Simulation summary

crystal & symmetry & theory & volume per atom [Å3/atom] & experiment \\
\hline
La3Rh3Sn2Sb & #38 & MACE-MPA-0 (machine-learned potential) & 23.3 & - \\
PtNiSi2 & #26 & DFT-PBEsol & 13.3 & - \\
Ru2ZnSi & P4/mmm & DFT-PBEsol & 12.8 & - \\
Ti2SnO6 & #21 & DFT-PBE & 21.4 & - \\
ordered Mg0.25Zn0.75O & #8 & SevenNet-l3i5 (machine-learned potential) & 12.4 & - \\
rocksalt HfC & - & DFT-PBEsol & 12.2 & - \\
HfZr7C3N5 & #8 & PET-OMat-S (machine-learned potential) & 12.4 & - \\
Ba2SrHfTi2O9 & #65 & MACE-MPA-0 (machine-learned potential) & 13.4 & - \\
Pb3CGe2 & #22 & PET-OMAD-S (machine-learned potential) & 26.8 & - \\
InSb & #59 & MACE-MPA-0 (machine-learned potential) & 28.6 & InSb (F-43m): volume = 33.98 Å³/atom (diffraction) \\
MnP-type PdSi & - & DFT-PBEsol & 14.6 & volume = 14.65 Å³/atom (diffraction) \\
Fe3Ni & #225 & EAM (force field) & 11.0 & - \\
ilmenite-type LiTaO3 & - & SevenNet-0 (machine-learned potential) & 11.5 & LiTaO3 (R3c): volume = 10.57 Å³/atom (293 K, diffraction) \\
Pt2PdAu & Pmm2 & MACE-MPA-0 (machine-learned potential) & 16.2 & - \\
ordered K0.5Na0.5 & #221 & PET-OMat-S (machine-learned potential) & 54.1 & - \\
brucite-type H2NiO2 & - & r2SCAN+rVV10 & 7.4 & volume = 7.80 Å³/atom (293 K, diffraction) \\
ordered Zr0.25Ti0.75N & #12 & MACE-MPA-0 (machine-learned potential) & 10.3 & - \\
Sn2SiGe3 & Cm & PET-OMAD-S (machine-learned potential) & 25.8 & - \\
Mo3SeS5 & #8 & DFT (LDA) & 17.3 & - \\
CoPtSi2 & P21 & MACE-MPA-0 (machine-learned potential) & 12.7 & - \\
cubic SrTiO3 & - & PBE+U & 12.5 & volume = 11.91 Å³/atom (diffraction) \\
Cd4HgSSe4 & #8 & PET-OMAD-S (machine-learned potential) & 27.6 & - \\
ordered WS1.5Se0.5 & #8 & PET-MAD-S 1.6+D3(BJ) (machine-learned potential) & 18.5 & - \\
zincblende AlP & - & DFT-PBEsol & 20.4 & - \\
cubic CsSnCl3 & - & optB88-vdW & 35.4 & volume = 33.35 Å³/atom (diffraction) \\
Sc2In2AlN5 & #44 & SevenNet-0 (machine-learned potential) & 11.6 & - \\
CdHgSTe & #160 & Stillinger-Weber (force field) & 29.1 & - \\
Y3Sc2InN6 & #8 & MACE-MPA-0 (machine-learned potential) & 13.4 & - \\
Sr2ZrPbO6 & #225 & DFT-PBEsol & 14.6 & - \\
InTl2GaSe4 & #10 & MACE-MPA-0 (machine-learned potential) & 26.6 & - \\
MoReS4 & Pm & PBE+D3(BJ) & 17.0 & - \\
ordered Hf2Al0.75Ga0.25 & #89 & DFT-PBE & 20.2 & - \\